crystal & space group & system & functional & remark & result & measured \\
\hline
HfPdCuIn & F-43m & Pd-site Au (Au_Pd), 1 in 8 & r2SCAN & - & lattice constant a 6.471 Å; mean distance from the doped site to its 8 nearest neighbours 2.832 Å; change in volume per atom 0.622 % & - \\
zinc-blende indium antimonide & F-43m & - & r2SCAN & - & lattice constant a 6.557 Å & a = 6.479 Å (sphalerite, 298 K) \\
zinc-blende InP & F-43m & Pd substituting for In, 1 in 16 & r2SCAN & - & lattice constant a 5.874 Å; mean distance from the doped site to its 4 nearest neighbours 2.371 Å; change in volume per atom -1.569 % & - \\
tin ditelluride & Pa-3 & - & PBEsol & - & lattice constant a 7.473 Å; density 5.951 g/cm³; mean distance to the nearest neighbour 2.906 Å; shortest distance between two atoms 2.787 Å & - \\
LaHg2Tl & Fm-3m & - & r2SCAN & - & lattice constant a 7.536 Å & - \\
Cs2As3 & Fmmm & As-site Sn (Sn_As) (site 2 of 2), 1 in 18 & HSE06 & - & lattice constant a 9.891 Å; lattice constant b 10.54 Å; lattice constant c 16.09 Å; mean distance from the doped site to its 2 nearest neighbours 2.577 Å; change in volume per atom 1.903 % & - \\
AgInSnTe4 & I-4 & Te-site S (S_Te), 1 in 20 & r2SCAN & - & lattice constant a 6.293 Å; lattice constant c 12.29 Å; mean distance from the doped site to its 3 nearest neighbours 2.528 Å; change in volume per atom -1.309 % & - \\
ordered AlP0.5As0.5 & P3m1 & Al-site Zn (Zn_Al) (site 5 of 8), 1 in 32 & r2SCAN & - & lattice constant a 3.930 Å; lattice constant c 25.94 Å; mean distance from the doped site to its 4 nearest neighbours 2.404 Å; change in volume per atom -0.071 % & - \\
Zr2PtGe2 & C2/m & - & r2SCAN & - & lattice constant a 10.10 Å; lattice constant b 4.083 Å; lattice constant c 9.886 Å; density 9.571 g/cm³; mean distance to the nearest neighbour 2.600 Å; β of the conventional cell 117.2 ° & - \\
YRhIn & P-62m & - & r2SCAN & - & lattice constant a 7.468 Å; lattice constant c 3.946 Å; density 8.015 g/cm³; mean distance to the nearest neighbour 2.848 Å; shortest distance between two atoms 2.743 Å & - \\
LiSnBr3 & P21/m & - & r2SCAN & - & lattice constant a 7.246 Å; lattice constant b 4.344 Å; lattice constant c 10.22 Å; density 3.773 g/cm³; mean distance to the nearest neighbour 2.669 Å; β of the conventional cell 90.77 ° & - \\
Rb4Au2O & C2/m & - & HSE06 & - & lattice constant a 13.40 Å; lattice constant b 4.419 Å; lattice constant c 9.351 Å; density 5.126 g/cm³; mean distance to the nearest neighbour 2.867 Å; β of the conventional cell 118.4 ° & - \\
HfZrN2 & Pmmn & Nb substituting for Hf, 1 in 8 & r2SCAN & - & lattice constant a 3.156 Å; lattice constant b 5.457 Å; lattice constant c 5.468 Å; mean distance from the doped site to its 6 nearest neighbours 2.246 Å; change in volume per atom -0.566 % & - \\
LaCr2Si2C & P4/mmm & Mn substituting for Cr, 1 in 8 & PBEsol & doubtful & lattice constant a 3.963 Å; lattice constant c 5.381 Å; mean distance from the doped site to its 2 nearest neighbours 1.980 Å; change in volume per atom -0.230 % & - \\
ScNi5Ga7 & Imm2 & - & r2SCAN & - & lattice constant a 4.987 Å; lattice constant b 8.489 Å; lattice constant c 8.252 Å & - \\
CdZn2STe2 & C222 & - & HSE06 & - & lattice constant a 4.254 Å; lattice constant b 7.224 Å; lattice constant c 9.711 Å; density 5.903 g/cm³; mean distance to the nearest neighbour 2.607 Å; mean distance from Te to its 4 nearest neighbours 2.748 Å & - \\
La3Pt4Zn4 & Immm & - & r2SCAN & - & lattice constant a 4.138 Å; lattice constant b 7.519 Å; lattice constant c 14.44 Å; density 10.78 g/cm³; mean distance to the nearest neighbour 2.730 Å; mean distance from Zn to its 10 nearest neighbours 2.936 Å & a = 14.399, b = 7.481, c = 4.157 Å (single crystal, single-crystal X-ray diffraction, on the paper's own axes) \\
Y3ZrO & R-3m & Ti substituting for Zr, 1 in 7 & r2SCAN & - & lattice constant a 6.874 Å; lattice constant c 8.429 Å; mean distance from the doped site to its 12 nearest neighbours 3.433 Å; change in volume per atom 1.214 % & - \\
GaSbS2 & R-3m & - & r2SCAN & - & lattice constant a 3.970 Å; lattice constant c 19.52 Å; density 4.780 g/cm³; mean distance to the nearest neighbour 2.800 Å; mean distance from Sb to its 6 nearest neighbours 2.789 Å & - \\
Ca6TaO8 & I4/mmm & O-site F (F_O) (6-fold site), 1 in 16 & r2SCAN & - & lattice constant a 6.704 Å; lattice constant c 9.481 Å; mean distance from the doped site to its 6 nearest neighbours 2.440 Å; change in volume per atom -0.044 % & - \\
Zr8C4O3 & C2/m & C-site N (N_C) (site 3 of 3), 1 in 8 & r2SCAN & - & lattice constant a 9.264 Å; lattice constant b 9.316 Å; lattice constant c 6.538 Å; mean distance from the doped site to its 6 nearest neighbours 2.335 Å; change in volume per atom -0.588 % & - \\
MgCu2SiTe4 & I-42m & Ge substituting for Si, 1 in 4 & r2SCAN & - & lattice constant a 6.146 Å; lattice constant c 11.84 Å; mean distance from the doped site to its 4 nearest neighbours 2.629 Å; change in volume per atom 0.595 % & - \\
TaRh2Al & I4/mmm & - & r2SCAN & - & lattice constant a 4.056 Å; lattice constant c 7.177 Å & - \\
KScSeTe & R3m & - & r2SCAN & - & lattice constant a 4.146 Å; lattice constant c 23.61 Å & - \\